First-principles data

Experimentally, SnP2S6 (R3) has a band gap of 2.3 eV (layered rhombohedral R3, single crystal, UV-Vis-NIR transmission).
Q: What does BLYP give for SnP2S6 (R3) (remark: it relaxed far from the starting structure)?
A: The computed VBM–CBM gap is 1.06 eV.

Task: estimate the PBE0 result for KBaB5O9 (P21/c).
Answer: computed VBM–CBM gap 7.45 eV

Q: What does LDA give for Re2Al (I4/mmm)?
A: The atomic volume is 13.8 A^3/atom.

Experiment gives TaC (Fm-3m) a volume of 11.04 Å³/atom (diffraction).
Task: estimate the OFR2 result for rock-salt TaC.
Answer: atomic volume 11.1 A^3/atom

When NbN (Fm-3m) is measured, the bulk modulus is 292 GPa (single crystal, from measured single-crystal elastic constants).
Q: What does OFR2 give for delta-NbN?
A: The bulk modulus is 328 GPa.

As measured, Cr2SiO4 (Fddd) has a volume of 10.89 Å³/atom (diffraction).
Task: estimate the r2SCAN0 result for Cr2SiO4 (Fddd).
Answer: atomic volume 10.9 A^3/atom

In experiments on Ba2MgWO6 (Fm-3m), the highest zone-centre phonon is 812 cm⁻¹ (powder, Raman).
Q: What does revPBE give for cubic double perovskite Ba2MgWO6 (remark: without LO-TO splitting)?
A: The maximum zone-center phonon frequency (no LO-TO splitting) is 765 cm-1.

Task: estimate the BEEF-vdW result for LaRu4Sb12 (Im-3).
Answer: C33 175 GPa, C44 37.0 GPa and C66 37.0 GPa

Q: What does r2SCAN0 give for low-BaSi2O5?
A: The high-frequency relative permittivity is 2.49.

Experimentally, InPS4 (I-4) has a band gap of 3.44 eV.
Q: What does HSE give for InPS4 (I-4) (single point on the r2SCAN geometry)?
A: The computed lowest direct bandgap is 3.62 eV.

Experiment gives FeSb2O4 (P42/mbc) a = 8.59, c = 5.92 Å (schafarzikite).
Task: estimate the r2SCANh result for FeSb2O4 (P42/mbc).
Answer: lattice parameter a 8.658 Å and c 5.876 Å

In experiments on CuBr (F-43m), the C44 is 14.7 GPa.
Task: estimate the PBE+D3 result for γ-CuBr (F-43m).
Answer: C33 58.4 GPa, C44 16.2 GPa and C66 16.2 GPa